Simulation summary

compound  symmetry  case  expt.  functional  computed band gap [eV]
Cd2Al2S2Se3  P-3m1  -  -  HSE06+D3(BJ)  1.60
ordered RuCo4In2.5Ga0.5  I4/mmm, tetragonal  -  -  r²SCAN  0.00
ordered Ba0.5Ca0.5AgAs  P-3m1, trigonal  under uniaxial strain of -0.75% in the [11-20] direction  -  r2SCAN0  1.41
In3Ga2AlP6  Pm, monoclinic  strained +6.75% in shear between [010] and [100]  -  HSE06@PBE  1.65
zinc oxide (ZnO)  -  -  band gap = 3.2 eV (wurtzite)  GW (G0W0 from PBE)  1.89
Sc4AsP3S8Se8  C2, monoclinic  -  -  HSE06  1.78
ZnSb2SeSCl2  Cm, monoclinic  keeping the HgSb2SeSCl2 lattice  -  HSE06  0.95
V2MoO8  Cmm2, orthorhombic  (010)-plane biaxial strain: +2%  -  HSE06  2.15
Sb4Ta2O11  P-1, triclinic  -  -  GW (G0W0 from r2SCAN)  4.06
GeTeF6  R-3, rhombohedral  -  -  HSE06  2.26
Bi2InO4F  C2/m  -0.8% biaxial strain in the (001) plane  -  r2SCAN-L  2.52
ilmenite CdSnO3  R-3  +2.4% uniaxial strain along [1-100]  unstrained CdSnO3 (ilmenite, R-3): band gap = 3.07 eV  GW (G0W0 from HSE06)  2.99
Li2Pb2Se3  C2/m, monoclinic  -  -  sX-LDA  0.65
ordered Au4AgIn0.5Ga0.5  C2/m, monoclinic  chemically ordered, C2/m  -  HISS  0.00
WRhNi2  I4/mmm, tetragonal  (100)-plane biaxial strain: -1%  -  HSE06  0.00
cadmium hexafluorozirconate (CdZrF6)  P-31c, trigonal  (0001)-plane biaxial strain: -0.5%  -  HSE06  8.09
tetradymite-type Bi2Se2Te  -  -  Bi2Se2Te (alloy, R-3m): band gap = 0.25 eV (ARPES at 10-80 K)  HSEsol  1.26
TaMoAsP  Imm2  -  -  LDA  0.00
Sr4AuZn3  Pmm2, orthorhombic  -  -  vdW-DF2  0.00
Mo2VSe2Te4  P3m1, trigonal  (0001)-plane biaxial strain: +2%  -  HSE06  0.00
Cs2BaPb2Te4  C2/m  +2.4% shear strain between [001] and [010]  -  r²SCAN  1.12
RuCoNiSi6  Imm2, orthorhombic  P = 9 GPa  -  PBEsol  0.00
Cr3Hf2Ta3C8  P2/m, monoclinic  -  -  PBEsol+DMFT  0.00
Nb2BiS6  C2/m, monoclinic  (001)-plane biaxial strain: -1.5%  -  LDA  0.00